First-principles data

* barium zirconium oxide in R-3: PBEsol (remark: without LO-TO splitting) highest zone-center phonon 642 cm-1 [expt.: BaZrO3 (cubic perovskite, Pm-3m): highest zone-centre phonon = 520 cm⁻¹ (ceramic, IR spectroscopy)]
* Na2PbGeCl6 in R3: LDA volume 25 Å³/atom
* Na2VI3F in Immm: HSE06 lowest optical phonon at the zone centre (negative if imaginary) -43.13 cm⁻¹
* SrPdSb in P-6m2, +2% [1-100] uniaxial strain: r²SCAN lattice constant a 4.621 Å, lattice constant c 4.493 Å, density 6.412 g/cm³, mean distance to the nearest neighbour 2.908 Å, shortest distance from Sb to its first shell of neighbours 2.643 Å, longest distance from Sb to its first shell of neighbours 2.658 Å
* lead disulfide in Pa-3: PET-OMAD-S (machine-learned potential) volume 27 Å³/atom
* Pd5SnSe2 in I4/mmm, +1.5% isotropic strain within the (001) plane: r2SCAN+D3(BJ) density of states within about 0.2 eV of the Fermi level 0.460 states/eV per atom, energy relative to the unstrained cell 2.844 meV/atom, mean in-plane stress, positive in tension 1.493 GPa
* BaYZn2Ge2 in P-3m1, same cell size and shape as BaCaZn2Ge2: rSCAN calculated band gap 0.0 eV
* InGa3As4 in I-42m, at 6 GPa: HSE06 lattice constant a 5.649 Å, lattice constant c 11.28 Å, density 5.756 g/cm³, mean distance to the nearest neighbour 2.422 Å, shortest distance from As to its first shell of neighbours 2.397 Å, longest distance from As to its first shell of neighbours 2.559 Å
* Ti2Pd3 in C2/m: r²SCAN calculated band gap 0.0 eV
* La2PdIrGa4 in Amm2: BEEF-vdW (remark: doubtful: it relaxed to a cell whose proportions differ from the given one's by over 8%) calculated band gap 0.0 eV
* Zn3Al in R-3m, same cell size and shape as Au3Al: HSE12s (remark: doubtful) density of states within about 0.2 eV of the Fermi level 0.253 states/eV per atom, mean Fermi velocity 11.31 10⁵ m/s
* CdSn2O2Br2 in C2/m: rVV10 formation energy -1.3 eV/atom
* Ta5Rh in P4/mmm, +2% biaxial strain in the (001) plane: WC density of states within about 0.2 eV of the Fermi level 0.799 states/eV per atom, energy relative to the unstrained cell 12.86 meV/atom, mean in-plane stress, positive in tension 5.992 GPa
* Al2SnS in I-42d: PET-OMAD-S (machine-learned potential) lowest optical phonon at the zone centre (negative if imaginary) 55.02 cm⁻¹
* LiNbO3-type zinc metatitanate in R3c, -0.8% [1-100] uniaxial strain: HSE06 calculated smallest direct gap 4.587 eV [expt.: unstrained ZnTiO3 (R-3): band gap = 3.1 eV]
* Pb5SnS5Te in P3m1: M06-SX calculated band gap 0.4 eV
* Co4Si in I4/m, -1.5% [001] uniaxial strain: PBEsol lowest optical phonon at the zone centre (negative if imaginary) 193.8 cm⁻¹
* Tl2CdZnF6 in P4/mmm, biaxially strained by +2.4% in the (001) plane, cell otherwise fixed: r²SCAN mean distance to the nearest neighbour 2.274 Å, shortest distance from F to its first shell of neighbours 1.936 Å, longest distance from F to its first shell of neighbours 2.201 Å
* MgCdGe2BiAs3 in P1: HSE06 (remark: doubtful: it includes the strain energy of another functional's geometry) formation energy -0.2 eV/atom
* YAgS2 in P-3m1: LDA calculated band gap 0.9 eV
* LaPbO2Br in I4mm: MACE-MPA-0 (machine-learned potential) volume 23 Å³/atom
* Co2GaGe2 in P-3m1: TM density of states within about 0.2 eV of the Fermi level 0.333 states/eV per atom
* NaBTiO4 in I-4: PBEsol bulk modulus 60 GPa
* Pb3SSe2 in C2/c: HSE06 (remark: doubtful: it includes the strain energy of another functional's geometry) formation energy -0.6 eV/atom